Calculated properties

Task: estimate the PBEsol+DMFT result for orthorhombic NiZrAs (Cmcm) (+1.6% biaxial strain parallel to (001)).
Answer: theoretical band-gap energy 0.00 eV

Task: estimate the SevenNet-0 (machine-learned potential) result for CoAl5 (P-62m).
Answer: formation enthalpy -0.17 eV atom⁻¹

Q: What does evGW0@r2SCAN give for Ta3NbO10 (P1) (+3% uniaxial strain along [100])?
A: The theoretical E_g^dir is 4.843 eV.

Task: estimate the DD-PBE0 result for orthorhombic Ca3BaS4 (Cmmm).
Answer: theoretical E_g^dir 3.543 eV

Task: estimate the r2SCAN meta-GGA result for tetragonal HgPbCs2Cl6 (P4/mmm) (ordered P4/mmm structure with 67% unlike-atom pairs).
Answer: E − E(Fm-3m ordering) 6.104 meV per atom

Q: What does HSE06 hybrid DFT give for chalcopyrite AlAgS2 (I-42d) (applied [110]–[001] shear of +1.5%) (remark: doubtful)?
A: The harmonic mean of the directional hole effective masses is 1.204 m_0.

Task: estimate the r2SCAN+rVV10 result for rhombohedral Pt2VS6 (R-3) (AFM, alternating (10-11) planes).
Answer: maximum site-projected spin moment 1.179 μB

Q: What does r2SCAN meta-GGA give for cubic Al2Si2O7 (Fd-3m) (at the lattice parameters of Sc2Si2O7)?
A: The effective mass of electrons is 0.35 m_0.

Q: What does DFT-LDA give for MoRuIrO6 (P-3m1) (P-3m1 order with 33% unlike pairs) (remark: not the ground state; doubtful: it includes the strain energy of another functional's geometry)?
A: The E − E(P3m1 ordering) is 2.820 meV per atom.

Q: What does HSE06 hybrid DFT give for TaAgCu4 (F-43m)?
A: The formation enthalpy is 0.17 eV atom⁻¹.

Q: What does r2SCAN meta-GGA give for tetragonal ZnAuPtNi (P4/mmm) (magnetic ordering: ferromagnetic)?
A: The density of states within about 0.4 eV of the Fermi energy is 0.679 states/eV per atom, the spin polarisation near the Fermi level is -49.37 % and the maximum site-projected spin moment is 0.584 μB.

Experimentally, MnSb2O6 (P321) has a volume of 11.75 Å³/atom (diffraction).
Q: What does r2SCAN meta-GGA give for MnSb2O6 (P42/mnm) (remark: not the ground state)?
A: The average volume per atom is 11.7 A^3/atom.

Q: What does HLE17 give for AgCl (R3m)?
A: The harmonic mean of the directional hole effective masses is 1.205 m_0.

Task: estimate the PET-MAD-S 1.6 (machine-learned potential) result for trigonal Al3CuAg2 (P3m1).
Answer: shear modulus (VRH average) 30.05 GPa, VRH-averaged elastic modulus E 81.78 GPa, C11 138.5 GPa, C12 76.18 GPa, C13 71.77 GPa and C33 168.2 GPa

In experiments on IrO2 (P42/mnm), the volume is 10.68 Å³/atom (diffraction).
Task: estimate the DFT (PBEsol) result for rutile IrO2.
Answer: average volume per atom 10.5 A^3/atom

Q: What does PET-OMAD-S (machine-learned potential) give for orthorhombic Cd2Sn2SeTe3 (Cmmm)?
A: The compression modulus is 47 GPa.

Q: What does DFT-LDA give for tetragonal GaFeCr2N (P4/mmm) (+2.4% biaxial strain parallel to (001))?
A: The E(ε) − E(0) is 20.72 meV per atom and the mean biaxial stress (tension positive) is 12.64 GPa.

Q: What does PET-OMat-S (machine-learned potential) give for monoclinic Ni3PtFe2Mn2 (C2/m)?
A: The average volume per atom is 12.3 A^3/atom.

Task: estimate the PBE0 result for Ca2MgMoO6 (C2/m).
Answer: threshold energy for strong absorption (10 per micrometer) 4.916 eV, reflectance (589 nm) 12.89 %, refractive index at 589 nm 2.120, absorption index k at 589 nm 0.000, refractive index at 193 nm 1.705 and absorption index k at 193 nm 1.072

Task: estimate the DFT (PBEsol) result for MnFeSi (Cm).
Answer: maximum site-projected spin moment 2.101 μB

Task: estimate the DFT (PBEsol) result for tetragonal CoW2B2 (P4/mbm).
Answer: theoretical band-gap energy 0.00 eV

Q: What does r2SCAN meta-GGA give for tetragonal Co2RuMgC (P4/mmm) (+1.5% biaxial strain parallel to (001))?
A: The theoretical band-gap energy is 0.00 eV.

Task: estimate the DFT (PBEsol) result for orthorhombic NiCoFe2Mn (Fmm2) (+2% [010] uniaxial strain).
Answer: density of states within about 0.2 eV of the Fermi energy 1.239 states/eV per atom, spin polarisation near the Fermi level -3.60 %, maximum site-projected spin moment 2.287 μB, E(ε) − E(0) 1.975 meV per atom and applied uniaxial stress (σ > 0 for tension) 2.960 GPa

Q: What does HSE06 hybrid DFT give for trigonal Ta2MoSe3Te3 (P3m1)?
A: The theoretical band-gap energy is 0.00 eV.